Calculated properties

Task: estimate the PET-OMat-S (machine-learned potential) result for the (100) surface of Al3PAs2 [I-4m2] (7.9 Å film).
Answer: surface energy 0.75 J/m2

Q: What does PBE give for rhombohedral BFO [R3c] (remark: not the ground state)?
A: The formation energy is -1.17 eV/atom.

Q: What does LDA give for neutral V_Cs in CsCl (caesium chloride) [Cmmm] (in-plane strain: -3% biaxial, plane: (110), cell size: 32 atoms, μ_Cl at the Cl-rich limit)?
A: The formation energy is 0.71 eV.

Q: What does WC give for KLaHfTiO₆ [F-43m]?
A: The formation energy is -3.37 eV/atom.

Task: estimate the PBE+D3(BJ) result for a 2D sheet of PbF₄ (lead(IV) fluoride) [I4/mmm] (1L nanosheet).
Answer: cleavage energy 0.26 J/m2

Task: estimate the PBE result for the (1 0 1) surface plane of tetragonal thallium indium selenide [I4/mcm] (slab thickness = 10.4 Å) (remark: doubtful: it includes the strain energy of another functional's geometry).
Answer: surface energy 0.37 J/m2

Q: What does PBE give for violarite (FeNi₂S₄) [Fd-3m]?
A: The volume is 14.9 Å³/atom.
As measured, FeNi2S4 (Fd-3m) has a volume of 15.14 Å³/atom (diffraction).

Q: What does PET-MAD-S 1.6 (machine-learned potential) give for TaNbW₆Si₆Ge₂ [Fmm2]?
A: The bulk modulus is 194 GPa.

Task: estimate the PBEsol result for neutral V_Ga in GaSb (gallium(III) antimonide) (supercell size: 32 atoms, chemical potential limit: Sb-rich) (remark: doubtful).
Answer: formation energy 1.10 eV

Task: estimate the PBE result for Se_I in CaH₁₂O₆I₂ [P321] (1/4 substitution).
Answer: net spin moment of the cell 1 μB and largest spin moment on one atom 0.318 μB

Task: estimate the GFN1-xTB (tight binding) result for Si4Ge3Sn [Pm].
Answer: volume 23.9 Å³/atom

Q: What does PBEsol give for CoNi₃Si₂ [P2₁/m]?
A: The density of states within about 0.4 eV of the Fermi level is 0.507 states/eV per atom.

Task: estimate the PET-OMat-S (machine-learned potential) result for the (0 1 0) surface plane of TiTaAl₄ [Amm2] (slab thickness = 5.8 Å).
Answer: surface energy 1.76 J/m2

Task: estimate the PBE result for Cl_O (site 4 of 4) in TaNbV₂O₁₀ [P4] (1/20 substitution) (remark: doubtful: it includes the strain energy of another functional's geometry).
Answer: substitution energy 1.94 eV

Task: estimate the SevenNet-0 (machine-learned potential) result for Si₃Ge₃N₈ [C2].
Answer: bulk modulus 220 GPa

Q: What does PBE give for the (11-20) surface plane of Mn₂SbBi [P-6m2] (slab thickness = 4.2 Å)?
A: The work function is 4.32 eV.

Task: estimate the PBEsol result for Fe₃Co₃PdPt₂Ni₃ [Pm].
Answer: density of states within about 0.4 eV of the Fermi level 1.064 states/eV per atom, spin polarisation near the Fermi level -44.61 % and largest spin moment on one atom 2.773 μB

Task: estimate the PBEsol result for the (101) surface of ThCr2Si2-type BaRu2As2 [I4/mmm] (4.0 Å film).
Answer: electron affinity 3.92 eV

Task: estimate the PBE result for O_N (site 4 of 6) in Al₃InB₂N₆ [P1] (16.7% O-doped).
Answer: calculated widest gap near the Fermi level 1.393 eV and calculated gap between filled and empty levels 0.000 eV

Q: What does r²SCAN give for Te_Bi in CaCdBiF [P4/nmm] (1/8 substitution)?
A: The density of states within about 0.4 eV of the Fermi level is 0.108 states/eV per atom.

Q: What does PBEsol give for the (11-20) surface plane of Mg₂CdZnO₄ [P3m1] (slab thickness = 5.0 Å)?
A: The surface energy is 1.12 J/m2.

Q: What does PBEsol give for Pb substituting for In (site 1 of 2) in InGaP2 [P3m1] (1 in 8)?
A: The calculated gap between filled and empty levels is 0.000 eV.

Task: estimate the PBEsol result for the (0 1 0) surface plane of HfTiN [Cmmm] (slab thickness = 7.5 Å).
Answer: surface energy 2.82 J/m2

Q: What does PBE give for neutral V_C (next to 4 Mo and 2 W) in WMoC [I-4m2] (periodic cell with 30 atoms)?
A: The density of states within about 0.4 eV of the Fermi level is 0.483 states/eV per atom.

Q: What does GFN1-xTB (tight binding) give for neutral V_Ge in Si₃C₂Ge [P3m1] (periodic cell with 24 atoms)?
A: The density of states within about 0.4 eV of the Fermi level is 0.269 states/eV per atom.

Q: What does PBEsol give for MoSi2-type CuZr₂?
A: The density of states within about 0.2 eV of the Fermi level is 0.593 states/eV per atom and the mean Fermi velocity is 4.162 10⁵ m/s.

Task: estimate the PBE result for the (0001) surface plane of hexagonal close-packed metallic lead (slab thickness = 8.8 Å).
Answer: surface energy 0.35 J/m2
Measurements on Pb (Fm-3m) find a mean surface energy of 0.56 J/m² (generally measured just below the melting point).

Task: estimate the PBEsol result for ZnNi₂O₄ [Fd-3m].
Answer: density 6.035 g/cm³, mean distance to the nearest neighbour 1.939 Å, lattice constant a 8.159 Å and mean distance from Zn to its 4 nearest neighbours 1.958 Å

Task: estimate the LDA result for NbMo₂WS₃Se₅ [Pm].
Answer: energy of mixing from NbW3S3Se5 and NbMo3S3Se5 in the Pm structure -4.788 meV/atom

Task: estimate the r²SCAN result for Zn_Au in Ni₇Au [Fm-3m] (1/4 substitution).
Answer: density of states within about 0.4 eV of the Fermi level 1.129 states/eV per atom and largest spin moment on one atom 0.882 μB

Q: What does PBEsol give for BaTe2S [P-421m]?
A: The formation energy is -0.86 eV/atom.

Task: estimate the SevenNet-l3i5 (machine-learned potential) result for neutral V_Ir in a sheet of IrO₂ (iridium dioxide) (supercell size: 36 atoms, chemical potential limit: O-rich).
Answer: formation energy -1.15 eV